| compound | space group | case | method | result | measured |
|---|---|---|---|---|---|
| NaBr3 | P-1 | - | PET-OMAD-S (machine-learned potential) | volume 33.3 Å³ per atom | - |
| 2H-WSe$_2$ | - | ε$_{biax}$ = +1.5% in the (0001) plane | rev-vdW-DF2 | theoretical direct gap E$_g$,dir 1.342 eV | unstrained WSe2 (P63/mmc): smallest direct gap = 1.62 eV (300 K, piezoreflectance) |
| HfCo$_2$Cu intermetallic | P4/mmm | - | PBEsol+DMFT | largest local d moment surviving at long times in the paramagnet 0.335 μB; maximum equal-time d-shell moment 1.415 μB; quasi-particle mass in units of the bare band mass 1.613 | - |
| ilmenite-type TiMgO$_3$ | - | [1$\bar{1}$00] axis strained uniaxially by -2.4% | CHGNet 0.3.0 (machine-learned potential) | volume 10.5 Å³ per atom | unstrained TiMgO3 (R-3): volume = 10.26 Å³/atom (diffraction) |